Simulation summary

rev-vdW-DF2 gives tetragonal ZnHg4SeTe4 (I-4) (remark: doubtful: it includes the strain energy of another functional's geometry) an E_f of -0.2 eV atom⁻¹.
MACE-MPA-0 (machine-learned potential) predicts that tetragonal Al2NP (P-4m2) has a bulk modulus K of 127 GPa.
PET-OMAD-S (machine-learned potential) predicts that a two-dimensional structure of PbSe (+2.4% biaxial strain in its plane) has a strain energy per atom of 12.23 meV/atom and an avg. in-plane σ2D (tension > 0) of 1.629 N/m.
Stillinger-Weber (force field) gives orthorhombic Zn3SSeTe (Imm2) a mean atomic volume of 24 Å³/atom.
PET-MAD-S 1.6 (machine-learned potential) predicts that rhombohedral BiKO2 (R-3m) (at 10 GPa) has a lowest zone-center optical phonon frequency (negative if imaginary) of 62.80 cm-1.
optB88-vdW gives tetragonal Ti2CaBaO6 (P4/mmm) (+1.5% biaxial strain in the (001) plane) a conduction-band effective mass of 0.59 m_e.
DFT (PBEsol) gives monoclinic AlGaIn2Sb4 (Pm) a mean atomic volume of 32 Å³/atom.
MACE-MPA-0+D3(BJ) (machine-learned potential) gives AlBNAs (P-6m2) (remark: doubtful: it relaxed to a cell whose proportions differ from the given one's by over 8%) a C44 of 13.99 GPa.
DFT (PBEsol) predicts that trigonal Sn3Ag5Au4 (P3m1) (-1.2% biaxial strain in the (0001) plane) has an a-axis length of 4.657 angstrom, a c of 11.70 angstrom, a calculated density of 12.72 g cm⁻³, an average distance from each atom to its closest neighbor of 2.838 angstrom, a smallest first-neighbour distance of gold of 2.820 angstrom and a longest Au bond length in the first coordination shell of 3.386 angstrom.
rigid-ion Morse (force field) gives trigonal ZnMg2O3 (P-3m1) (-1.6% biaxial strain in the (0001) plane) a strain energy per atom of 5.637 meV/atom and an average in-plane stress (tensile positive) of -6.191 GPa.
DFT (PBEsol) gives orthorhombic PbZrSr2O6 (Amm2) an E_f of -2.5 eV atom⁻¹.
HSE06@PBE gives Hg2ClI (I4mm) a computed electronic band gap of 2.7 eV.
DFT (PBEsol) predicts that cubic MgCa2Li (Fm-3m) (-0.5% biaxial strain in the (001) plane) has a N(E) within ~0.2 eV of EF of 1.099 states/eV per atom and a ⟨vF⟩ of 4.362 10⁵ m/s.
DFT (PBEsol) gives rhombohedral Co2CuO4 (R3m) (+1% uniaxial strain along [0001]) a N(E) within ~0.4 eV of EF of 0.649 states/eV per atom, a spin polarization near EF of -5.73 %, a maximum local spin moment of 2.284 μB, a strain energy per atom of 0.498 meV/atom and a longitudinal stress in uniaxial tension (+) or compression (−) of 2.090 GPa.
PET-OMat-S (machine-learned potential) predicts that monoclinic Pt4S3Se3Te2 (Pm) (-1.6% uniaxial strain along [010]) (remark: doubtful: it relaxed to a cell whose proportions differ from the given one's by over 8%) has a mean atomic volume of 24 Å³/atom.
GFN1-xTB (tight binding) predicts that orthorhombic In5P2As3 (Imm2) has an elastic Debye temperature θD of 208.7 K.
PBE+D3(BJ) gives monoclinic CdAsTe3 (C2/m) (-3% biaxial strain in the (001) plane) a N(E) within ~0.2 eV of EF of 0.276 states/eV per atom and an average in-plane stress (tensile positive) of -1.936 GPa.
DFT (PBEsol) predicts that a two-dimensional structure of WTaS2Se2 (remark: doubtful) has an E_vac − EF of 5.7 eV.
PW91 gives monoclinic Fe3Mo5Zr4 (C2/m) a N(E) within ~0.4 eV of EF of 1.020 states/eV per atom.
DFT (PBE) predicts that trigonal MnZnS2 (P3m1) has a mean atomic volume of 21 Å³/atom.
DFT (PBE) gives trigonal GaIn5P6 (P31m) a conduction-band effective mass of 0.05 m_e.
DFT (PBEsol) gives tetragonal In6P3As2Sb (P-4m2) a mean atomic volume of 28 Å³/atom.
PBE+U gives Eu5Pt2Ga3 (Cmcm) an a-axis length of 14.11 angstrom, a unit-cell edge length b of 7.471 angstrom and a c of 10.82 angstrom.
In experiments on unstrained Mn2As (P4/nmm), the volume is 14.86 Å³/atom (diffraction). MACE-MPA-0 (machine-learned potential) predicts that tetragonal Mn2As (P4/nmm) (+1.2% uniaxial strain along [110]) has a mean atomic volume of 14 Å³/atom.
r2SCAN+rVV10 gives tetragonal Ti2LaNaO6 (P4/mmm) a computed electronic band gap of 2.4 eV.
DFT (PBEsol) gives AlBN2 (Pmc21) (+2% uniaxial strain along [100]) a lowest zone-center optical phonon frequency (negative if imaginary) of 252.2 cm-1, an average high-frequency dielectric constant of 4.841 and a zero-frequency electronic refractive index (directional average) of 2.200.
DFT (PBE) predicts that monoclinic TiNbSi4 (C2/m) has a N(E) within ~0.4 eV of EF of 0.405 states/eV per atom.
SevenNet-0+D3(BJ) (machine-learned potential) gives rhombohedral Al3InO6 (R3) a C44 of 91.08 GPa, a Poisson's ratio (Voigt–Reuss–Hill average) of 0.284, a longitudinal wave velocity of the polycrystalline aggregate of 8.130 km s⁻¹, a vt (polycrystal) of 4.463 km s⁻¹ and an elastic Debye temperature θD of 699.0 K.
Experimentally, Fe3Si (Fm-3m) has a volume of 11.34 Å³/atom (diffraction). DFT (PBE) predicts that cubic Fe3Si (Pm-3m) has a mean atomic volume of 11 Å³/atom.
DFT (PBE) gives monoclinic MnZnTe2 (C2/m) a mean atomic volume of 24 Å³/atom.
r2SCAN meta-GGA gives tetragonal InAgSe2 (P4/nmm) a N(E) within ~0.2 eV of EF of 0.269 states/eV per atom.
MACE-MPA-0 (machine-learned potential) predicts that TaP (P63/mmc) (at 5 GPa) has a lowest zone-center optical phonon frequency (negative if imaginary) of 103.7 cm-1.